DFT results

Within DFT-PBEsol, the cadmium tin selenide CdSnSe₂ (P-4m2) is found to have a computed band gap Eg of 0.19 eV.

When unstrained Li2O (Fm-3m) is measured, the band gap is 8.0 eV (single crystal). Within PBE+D3, antifluorite lithium oxide (-1% (001) biaxial strain) is found to have a computed band gap Eg of 5.28 eV.

Within HSEsol, lanthanum yttrium oxide (LaYO₃) (P-6m2) is found to have a computed band gap Eg of 3.11 eV.

In experiments on Tl (P63/mmc) at ambient pressure, the band gap is 0 eV (a metal, no gap). thallium (Tl) (P6₃/mmc) (at p = 2 GPa) was studied in r²SCAN+D4, where its computed band gap Eg equals 0.00 eV.

Within DFT-PBEsol, AlBNP (R3m) is found to have a computed band gap Eg of 0.64 eV.

Within r²SCAN+rVV10, B₂NAs (P-4m2) (-1% (001) biaxial strain) (remark: doubtful: the gap is so narrow that the bands may be crossed or inverted) is found to have a computed band gap Eg of 0.08 eV.

As measured, NaF (Fm-3m) has a band gap of 11.5 eV (approximate). Within HSE06@PBE, rock-salt sodium fluoride (Fm-3m) is found to have a computed band gap Eg of 8.52 eV.

Experimentally, unstrained LiI (rock salt, Fm-3m) has a band gap of 6.1 eV (mostly low-temperature values). Within DFT-PBEsol, lithium iodide (LiI) (Fm-3m) (under uniaxial strain of -1% in the [001] direction) is found to have a computed band gap Eg of 4.28 eV.

cubic potassium bismuthide was studied in HSE06@PBE, where its computed band gap Eg equals 0.74 eV.

WSiC₂ (R3m) was studied in WC, where its computed band gap Eg equals 0.00 eV.

As measured, BeTe (F-43m) at ambient pressure has a band gap of 2.8 eV. Within DFT (LDA), zinc-blende beryllium telluride (at p = 1.5 GPa) is found to have a computed band gap Eg of 1.68 eV.

Experiment gives RhSe2 (IrSe2 structure, Pnma) an optical gap of 0.6 eV (polycrystal, n-type). rhodium diselenide (RhSe₂) (Pa-3) (at the lattice parameters of CoSe₂) was studied in DFT-PBEsol, where its computed band gap Eg equals 0.00 eV.

As measured, AlP (F-43m) has a band gap of 2.45 eV (zincblende, 298 K, indirect). Within PBEsol+D3(BJ), zinc-blende aluminum phosphide (F-43m) is found to have a computed band gap Eg of 1.40 eV.

Experiment gives CaSe (NaCl structure, Fm-3m) at ambient pressure a band gap of 3.85 eV (2 K, indirect, X-Gamma). Within hybrid DFT (HSE06), rock-salt calcium selenide (Fm-3m) (at p = 3 GPa) is found to have a computed band gap Eg of 2.86 eV.

layered RhLiO₂ was studied in GW (G₀W₀@PBEsol), where its computed band gap Eg equals 2.55 eV.

When GeTe (R3m) is measured, the optical gap is 0.8 eV (crystalline, approximate absorption edge, probably Burstein-shifted above the true gap). rhombohedral germanium telluride was studied in DFT (r2SCAN), where its computed band gap Eg equals 0.61 eV.

cubic perovskite rubidium magnesium fluoride (Pm-3m) was studied in HSE06@PBE, where its computed band gap Eg equals 9.53 eV.

When unstrained ZnO (P63mc) is measured, the band gap is 3.44 eV (0 K). zinc oxide (ZnO) (-1% (0001) biaxial strain) was studied in GLLB-SC, where its computed band gap Eg equals 2.31 eV.

When unstrained PtS (tetragonal, B17, P42/mmc) is measured, the optical gap is 0.8 eV (polycrystal). Within DFT (LDA), cooperite (platinum(II) sulfide) (under uniaxial strain of -2.25% in the [001] direction) is found to have a computed band gap Eg of 0.63 eV.

Within GW (G₀W₀@PBE), perovskite potassium magnesium fluoride (+1.6% (001) biaxial strain) is found to have a computed band gap Eg of 11.22 eV.

When SrO (Fm-3m) is measured, the band gap is 5.8 eV. rock-salt strontium oxide was studied in HSE06@PBE, where its computed band gap Eg equals 5.01 eV.

Al3PSb2 (I-4m2) was studied in PBE0@PBE, where its computed band gap Eg equals 2.08 eV.

In the lab, unstrained Ca (Fm-3m) shows a band gap of 0 eV (a metal, no gap). Within PBE+D3(BJ), alpha-calcium (under biaxial strain of -4.5% in the (001) plane, other dimensions fixed) is found to have a computed band gap Eg of 0.00 eV.

In experiments on GaAs (sphalerite, F-43m) at ambient pressure, the band gap is 1.42 eV (298 K). Within DFT-PBE, gallium arsenide (GaAs) (at p = 6 GPa) is found to have a computed band gap Eg of 0.73 eV.